First-principles data

Ir2W3Zr3 (Pmm2) was studied in DFT-r2SCAN, where its density ρ equals 14.49 g/cc, its average nearest-neighbor distance ⟨d_NN⟩ equals 2.638 Å, its lattice constant a equals 5.167 Å, its lattice parameter b equals 5.173 Å, its lattice parameter c equals 5.185 Å and its W-site bond length averaged over the 14 nearest neighbours equals 3.003 Å.

Within HSE06+D3, tetrachlorosilane (I-43m) (at p = 2 GPa) is found to have a lattice constant a of 6.538 Å, a density ρ of 2.019 g/cc, an average nearest-neighbor distance ⟨d_NN⟩ of 2.006 Å, a min. Cl–1NN distance of 2.006 Å, a distance from Cl to its farthest first-shell neighbor of 2.006 Å and a volumetric change of -23.84 %. Measurements on SiCl4 (phase not stated) at ambient pressure find a density of 1.9 g/cm³ (solid).

Within MACE-MPA-0 (machine-learned potential), CoMn3Sn4 (P4/mmm) (remark: doubtful: it relaxed to a cell whose proportions differ from the given one's by over 8%) is found to have a mean atomic volume of 18 Å³/atom.

CdGa4Sb4Se (R3m) (under biaxial strain of +1.6% in the (0001) plane) was studied in N12, where its mean atomic volume equals 29 Å³/atom.

Within DFT-PBEsol, silver indium diselenide (R-3m) is found to have a density of states within about 0.2 eV of the Fermi energy of 0.361 states/eV per atom and an avg. Fermi velocity v_F of 4.811 10⁵ m/s.

Within PET-OMAD-S (machine-learned potential), Mo3Ta (Immm) (+2% [001] uniaxial strain) is found to have an E_strain of 3.913 meV/atom and a uniaxial stress (+ tensile, − compressive) of 4.031 GPa.

CNbZr (P-3m1) (at p = 5 GPa) was studied in DFT-HSE06, where its density of states within about 0.4 eV of the Fermi energy equals 0.406 states/eV per atom.

AlNi4Ru3 (Pmmm) (under biaxial strain of +0.75% in the (001) plane) was studied in DFT-r2SCAN, where its density of states within about 0.2 eV of the Fermi energy equals 1.137 states/eV per atom, its E_strain equals 1.237 meV/atom and its mean biaxial stress (tension positive) equals 2.108 GPa.

Within PET-OMAD-S (machine-learned potential), Ca3LaSe4 (Cmmm) (-0.75% [010] uniaxial strain) is found to have an E_strain of 0.576 meV/atom and a uniaxial stress (+ tensile, − compressive) of -0.952 GPa.

Within DFT-r2SCAN, La2Si2O7 (C2/m) is found to have a mean atomic volume of 15 Å³/atom. In the lab, La2Si2O7 (P-1) shows a volume of 13.17 Å³/atom (diffraction).

GeInP (P6_3mc) (-4.5% (11-20) biaxial strain, out-of-plane dimension fixed) was studied in DFT-PBEsol (remark: doubtful), where its E_strain equals 31.82 meV/atom.

rhombohedral bismuth(III) telluride (R-3m) (+2.4% [0001] uniaxial strain) was studied in HLE17, where its conduction-band effective mass equals 0.15 mₑ. Experiment gives unstrained Bi2Te3 (tetradymite, R-3m) an electron mass of 0.58 m_e (density-of-states).

Within DFT-r2SCAN, AlGa3InSb5 (Cm) (remark: doubtful: the gap is so narrow that the bands may be inverted) is found to have an orientationally averaged effective hole mass (harmonic average) of 0.066 mₑ.

Within N12-SX, Al2AsBiH2Rb2 (Pm) (-0.8% [010] uniaxial strain) is found to have a calculated band gap of 2.0 eV.

Al3As3InP (Amm2) ([100], [001] shear strain component = +4.5%) was studied in DFT-HSE06, where its average nearest-neighbor distance ⟨d_NN⟩ equals 2.447 Å, its min. In–1NN distance equals 2.553 Å and its distance from In to its farthest first-shell neighbor equals 2.583 Å.

Within GFN1-xTB (tight binding), Ge7Si (P-4m2) (-1.5% [001] uniaxial strain) is found to have a mean atomic volume of 24 Å³/atom.